{"compound": "stannite HgCu₂GeS₄", "space_group": "No. 121", "system": "Be_Cu, 1 out of 8", "method": "DFT-HSE06", "calculated largest gap near E_F [eV]": 1.091, "measured": "undoped HgCu2GeS4 (high-temperature orthorhombic, Pmn21): band gap 1.6 eV"}
{"compound": "ZrCs₂Se₃", "space_group": "No. 63", "system": "Nb_Zr, 1 out of 4", "method": "DFT-HSE06", "calculated largest gap near E_F [eV]": 1.381, "calculated energy separation between the highest filled and lowest empty states [eV]": 1.381, "total magnetic moment per cell [Bohr magnetons]": 1, "largest on-site spin moment [Bohr magnetons]": 0.672}
{"compound": "Zn2SiO4-V", "space_group": "Imma", "method": "DD-r²SCANH", "calculated largest gap near E_F [eV]": 5.639, "calculated energy separation between the highest filled and lowest empty states [eV]": 5.639, "measured": "Zn2SiO4 (willemite, R-3): band gap 5.4 eV"}
{"compound": "Cd5ZnS2Se4", "space_group": "Cm", "system": "neutral S interstitial, 36-atom cell", "method": "DFT-r2SCAN", "calculated largest gap near E_F [eV]": 1.030, "calculated energy separation between the highest filled and lowest empty states [eV]": 1.030}
{"compound": "CaZr2TeO8", "space_group": "Cmmm", "system": "P substituting for O (next to 1 Ca, 1 O and 2 Zr), 12.5% P", "method": "r²SCAN+rVV10", "calculated largest gap near E_F [eV]": 0.809, "calculated energy separation between the highest filled and lowest empty states [eV]": 0.000}
{"compound": "HgMgSe₂", "space_group": "No. 1", "method": "DFT-r2SCAN", "calculated largest gap near E_F [eV]": 1.323, "calculated energy separation between the highest filled and lowest empty states [eV]": 1.323}
{"compound": "AlIrTiMg", "space_group": "No. 216", "method": "LAK", "calculated largest gap near E_F [eV]": 1.195, "calculated energy separation between the highest filled and lowest empty states [eV]": 1.195}
{"compound": "SnS2", "space_group": "Fd-3m", "system": "Si substituting for Sn, 12.5% Si", "method": "DD-RSH-CAM", "calculated largest gap near E_F [eV]": 2.364, "calculated energy separation between the highest filled and lowest empty states [eV]": 2.364, "measured": "undoped SnS2 (hexagonal, P-3m1): band gap 2.3 eV"}
{"compound": "MgBaB₂O₅", "space_group": "No. 5", "system": "Rb_Ba, 1 out of 6", "method": "PBEsol+D3(BJ)", "calculated largest gap near E_F [eV]": 4.378, "calculated energy separation between the highest filled and lowest empty states [eV]": 0.000}
{"compound": "Rb3LuP2O8", "space_group": "P-3m1", "system": "neutral P vacancy, 42-atom cell", "method": "DD-RSH-CAM", "remark": "doubtful", "calculated largest gap near E_F [eV]": 4.562}
{"compound": "Na₂K₃RbAs₂", "space_group": "No. 156", "system": "Vac_Na⁰ (site 2 of 2), 32 atoms per supercell", "method": "DFT-HSE06", "calculated largest gap near E_F [eV]": 0.370, "calculated energy separation between the highest filled and lowest empty states [eV]": 0.000, "total magnetic moment per cell [Bohr magnetons]": 1, "largest on-site spin moment [Bohr magnetons]": 0.150}
{"compound": "Sn₃GeSi₂", "space_group": "No. 119", "method": "DFT-HSE06", "calculated largest gap near E_F [eV]": 0.853, "calculated energy separation between the highest filled and lowest empty states [eV]": 0.853}
{"compound": "chalcopyrite InAgSe₂", "space_group": "No. 122", "system": "Ir_In, 1 out of 10", "method": "DFT-HSE06", "remark": "doubtful: the run may have ended in a false, metastable or unconverged electronic or spin state", "calculated largest gap near E_F [eV]": 0.998, "measured": "undoped InAgSe2 (I-42d): band gap 1.18 eV"}
{"compound": "NbAu₃Te₄", "space_group": "No. 215", "system": "Pb_Au, 1 out of 12", "method": "mBJ", "calculated largest gap near E_F [eV]": 0.744, "calculated energy separation between the highest filled and lowest empty states [eV]": 0.000}
{"compound": "fergusonite TaLuO₄", "space_group": "No. 15", "system": "P_O (4-fold site), dopant: P, 12.5%", "method": "DFT-HSE06", "calculated largest gap near E_F [eV]": 1.065, "calculated energy separation between the highest filled and lowest empty states [eV]": 0.000}
{"compound": "RbZnI3", "space_group": "C2/m", "system": "neutral I interstitial, 30-atom cell", "method": "HISS", "calculated largest gap near E_F [eV]": 2.362, "calculated energy separation between the highest filled and lowest empty states [eV]": 1.740, "total magnetic moment per cell [Bohr magnetons]": 1, "largest on-site spin moment [Bohr magnetons]": 0.572}
{"compound": "Ta₂Bi₄O₁₁", "space_group": "No. 2", "method": "DSH", "calculated largest gap near E_F [eV]": 4.714, "calculated energy separation between the highest filled and lowest empty states [eV]": 4.714}
{"compound": "Ba2GaSnP", "space_group": "P-1", "system": "neutral Ga vacancy, 30-atom cell", "method": "DFT-HSE06", "calculated largest gap near E_F [eV]": 0.352, "calculated energy separation between the highest filled and lowest empty states [eV]": 0.000}
{"compound": "TeO3", "space_group": "R-3c", "system": "Li substituting for Te, 1 in 8", "method": "HSE12s", "remark": "doubtful", "calculated largest gap near E_F [eV]": 1.824, "measured": "undoped TeO3 (VF3-type rhombohedral (phase I, beta-TeO3), R-3c): band gap 3.25 eV (powder)"}
{"compound": "InNaSb", "space_group": "No. 1", "system": "As_Sb (8-fold site), 1 out of 12", "method": "DFT-HSE06", "calculated largest gap near E_F [eV]": 0.283, "calculated energy separation between the highest filled and lowest empty states [eV]": 0.283}
{"compound": "GaIn₂Cu₃Se₆", "space_group": "No. 5", "system": "Cd_Cu (site 2 of 4), 1 out of 6", "method": "DFT-HSE06", "calculated largest gap near E_F [eV]": 0.648, "calculated energy separation between the highest filled and lowest empty states [eV]": 0.000}
{"compound": "Al₃Ga₂N₅", "space_group": "No. 160", "system": "Vac_N⁰ (site 5 of 5), 40 atoms per supercell", "method": "DFT-HSE06", "remark": "doubtful: the moment doesn't fit the electron count, so bands are partly filled on this k-mesh", "calculated largest gap near E_F [eV]": 2.653, "calculated energy separation between the highest filled and lowest empty states [eV]": 0.000, "total magnetic moment per cell [Bohr magnetons]": 0.750, "largest on-site spin moment [Bohr magnetons]": 0.049, "measured": "Al3Ga2N5 (alloy, P63mc): band gap 5.0 eV (film, 10 K, band-edge photoluminescence peak)"}
{"compound": "Cu₂MgSiS₄", "space_group": "No. 31", "system": "Mo_Si, 1 out of 4", "method": "DFT-HSE06", "calculated largest gap near E_F [eV]": 1.869, "calculated energy separation between the highest filled and lowest empty states [eV]": 1.869, "total magnetic moment per cell [Bohr magnetons]": 2, "measured": "undoped Cu2MgSiS4 (Pmn21): band gap 3.2 eV (powder, UV/Vis/NIR diffuse reflectance)"}
{"compound": "Sn₂Pb₈Se₅Te₅", "space_group": "No. 1", "system": "S_Te (site 2 of 5), 1 out of 10", "method": "DFT-r2SCAN", "calculated largest gap near E_F [eV]": 0.447, "calculated energy separation between the highest filled and lowest empty states [eV]": 0.447}